Sc4Ir2Au in R-3m | BEEF-vdW | cell volume per atom 19.7 Å^3/atom
GaAl4P5 in I-4, tetragonal | DFT-PBEsol | cell volume per atom 20.4 Å^3/atom
CdHg5Te6 in P3m1, trigonal, uniaxial strain ε = +0.8% along [0001] | CHGNet 0.3.0 (machine-learned potential) | cell volume per atom 36.8 Å^3/atom
SrRu3Ga2 in P6/mmm, hexagonal | SCAN+rVV10 (remark: doubtful) | cell volume per atom 17.4 Å^3/atom
InGa3As2Bi2 in Amm2 | r2SCAN+D4 | cell volume per atom 28.3 Å^3/atom
ScVSi in P4/nmm | DFT (r2SCAN) | cell volume per atom 16.6 Å^3/atom
AlBiSe in P21/m, monoclinic, uniaxial strain ε = +2.4% along [010] | HSE06+D3(BJ) | cell volume per atom 27.7 Å^3/atom
MgHfF6 in C2/m, monoclinic | WC | cell volume per atom 15.8 Å^3/atom
beryllium selenide (BeSe) in P42/mnm, tetragonal | N12 | cell volume per atom 17.3 Å^3/atom
lithium hydride (LiH) in R3m, rhombohedral, (0001)-plane biaxial strain: -4.5% | rev-vdW-DF2 | cell volume per atom 7.5 Å^3/atom [observed: unstrained LiH (Fm-3m): volume = 8.16 Å³/atom (diffraction)]
KCuGaBO4 in I-4, tetragonal | r2SCAN+D4 | cell volume per atom 10.7 Å^3/atom
YTaB4 in P6/mmm, hexagonal | DFT (r2SCAN) | cell volume per atom 10.3 Å^3/atom